Calculated properties

We ran r2SCAN meta-GGA on ordered Si0.75Ge0.25O2 (space group #47) and found that its volume is 8.2 Å³/atom. We ran PBE+U on F10Li2MnV (space group #2) and found that its energy of formation is -2.93 eV/atom. When PbRuO3 (space group R3m) is calculated with WC (remark: not the ground state), the density of states within about 0.2 eV of the Fermi level is 0.575 states/eV per atom, the spin polarisation near the Fermi level is -5.15 % and the largest spin moment on one atom is 0.974 μB. When GeN8Si2Sn3 (space group #6) is calculated with DFT (PBE), the energy of formation is -0.11 eV/atom. We ran revTPSS on ordered Sn1.5Si1.5N4 (space group #6) (+1.2% isotropic strain within the (010) plane) (remark: doubtful) and found that its hole mass (harmonic mean over directions) is 1.898 m_e. When MoSe4Sn (space group #164) is calculated with PBE+D3(BJ), the volume is 22.1 Å³/atom. When ZrSi2N4 (space group Pm) (-1.2% uniaxial strain along [010]) is calculated with PET-OMat-S (machine-learned potential), the volume is 12.3 Å³/atom. We ran SevenNet-0 (machine-learned potential) on Ti4NbN5 (space group R-3m) and found that its elastic constant C44 is 180.5 GPa. When zirconium diselenide (space group #137) is calculated with GLLB-SC, the calculated band gap is 1.15 eV. Experimentally, ZrSe2 (P-3m1) has a band gap of 1.12 eV (single crystal, optical absorption). We ran DFT (PBEsol) on GeSi14C (space group P3m1) and found that its lattice constant a is 3.749 Å, its lattice constant c is 24.90 Å, its density is 2.617 g/cm³, its mean distance to the nearest neighbour is 2.268 Å, its shortest distance from Si to its first shell of neighbours is 1.927 Å and its longest distance from Si to its first shell of neighbours is 2.395 Å. When NbO8Ti2V (space group #71) (-2.4% isotropic strain within the (010) plane) is calculated with DFT (PBE), the net moment is 0.16 μB/atom. We ran DFT (PBEsol) on cubic perovskite potassium trifluorozincate (uniaxial [001] strain of +2%, laterally clamped) and found that its mean electron mass is 0.44 m_e.